First-principles data

Within GGA-PBE, sederholmite (NiSe) (biaxial ε_∥ = +2%, (0001) plane) is found to have a calculated electronic band gap of 0.00 eV.

Within PET-MAD-S 1.6 (machine-learned potential), K3ZnH5 (I4/mcm) (-1.5% biaxial strain in the (001) plane) is found to have a V/N of 16.7 Å³/atom. In experiments on unstrained K3ZnH5 (I4/mcm), the volume is 17.83 Å³/atom (diffraction).

SrCa6Si (P4/mmm) was studied in SevenNet-0 (machine-learned potential), where its single-crystal elastic constant C44 equals 7.71 GPa.

ordered Ta3Ge0.5Si0.5 (Pm-3) (biaxial ε_∥ = +2%, (001) plane) was studied in LDA, where its calculated electronic band gap equals 0.00 eV.

Within GGA-PBEsol, HfZrTiN3 (Imm2) (+0.75% uniaxial deformation along [100]) is found to have a unit-cell parameter a of 3.159 Å, a unit cell dimension b of 4.438 Å, a lattice parameter c of 9.369 Å, a density ρ of 9.093 g/cm^3, an average nearest-neighbor distance ⟨d_NN⟩ of 2.193 Å and a minimum distance from N to its nearest neighbors of 2.184 Å.

NaHF2 (R-3m) was studied in PET-MAD-S 1.6+D3(BJ) (machine-learned potential), where its E_f equals -2.42 eV per atom. In experiments on NaHF2 (R-3m), the formation enthalpy is -920.27 kJ/mol (298 K).

Within vdW-DF-cx, RbMgLaMoO6 (F-43m) is found to have a CBM effective mass of 1.01 m_0.

MgSiN2 (R3m) (biaxial ε_∥ = -1.5%, (0001) plane) was studied in GGA-PBE, where its lowest Γ-point phonon frequency excluding acoustic modes (imaginary reported as negative) equals 197.7 cm⁻¹ and its one-third of the trace of the high-frequency dielectric tensor equals 4.749.